DFT results

Q: What does GGA-PBEsol give for orthorhombic TiTaRe2 (#47) (+1% biaxial strain in the (010) plane)?
A: The V/N is 15.5 Å³ per atom.

Experimentally, Cr2F5 (C2/c) has a volume of 12.87 Å³/atom (diffraction).
Q: What does vdW-DF2 give for Cr2F5 (C2/c) (spins alternating (001) planes)?
A: The V/N is 13.2 Å³ per atom.

Measurements on Pt (Fm-3m) find a volume of 15.08 Å³/atom (diffraction).
Task: estimate the EAM (force field) result for cubic Pt (#225).
Answer: V/N 15.1 Å³ per atom

Task: estimate the PBE+D3(BJ) result for trigonal ordered W0.75Mo0.25Se1.5Te0.5 (#156) (-0.75% biaxial strain in the (0001) plane).
Answer: V/N 20.6 Å³ per atom

Task: estimate the vdW-DF-cx result for monoclinic ordered W0.25Mo0.75S2 (#8) (+2% uniaxial strain along [010]).
Answer: V/N 17.7 Å³ per atom

Q: What does MACE-MPA-0 (machine-learned potential) give for tetragonal Bi2RuAlO6 (#87)?
A: The V/N is 11.8 Å³ per atom.

Q: What does GGA-PBE give for rhombohedral Cs4BiTaCl12 (#166) (-1% biaxial strain in the (0001) plane)?
A: The V/N is 37.0 Å³ per atom.

Q: What does PET-OMat-S (machine-learned potential) give for SrZrNi4P4 (C2/m) (-1.5% biaxial strain in the (100) plane)?
A: The V/N is 13.9 Å³ per atom.

Task: estimate the SevenNet-0+D3(BJ) (machine-learned potential) result for orthorhombic NaYOS (#25).
Answer: V/N 22.5 Å³ per atom

Q: What does PET-OMat-S (machine-learned potential) give for rhombohedral ordered Sn0.375Si0.625 (#160)?
A: The V/N is 25.9 Å³ per atom.

Task: estimate the LDA result for InGa3TeSe3 (P3m1) (at 3 GPa).
Answer: V/N 23.9 Å³ per atom

Experiment gives PtSe2 (P-3m1) a volume of 20.18 Å³/atom (diffraction).
Task: estimate the PBE+D3(BJ) result for CdI2-type PtSe2.
Answer: V/N 19.8 Å³ per atom

Experimentally, Ca3PCl3 (Pm-3m) has a volume of 26.22 Å³/atom (diffraction).
Task: estimate the PET-OMat-S+D3(BJ) (machine-learned potential) result for cubic Ca3PCl3.
Answer: V/N 25.6 Å³ per atom

Q: What does GGA-PBEsol give for rhombohedral Ag3Cu2AuSn2 (#160)?
A: The V/N is 17.0 Å³ per atom.

Task: estimate the GGA-PBE result for tetragonal Bi2Mn2O3Se2 (#139) (+2% uniaxial strain along [100]) (remark: not the ground state).
Answer: V/N 17.5 Å³ per atom

When CuScO2 (P63/mmc) is measured, the volume is 12.79 Å³/atom (300 K, diffraction).
Task: estimate the optB86b-vdW+U result for 2H-CuScO2 (P63/mmc).
Answer: V/N 12.8 Å³ per atom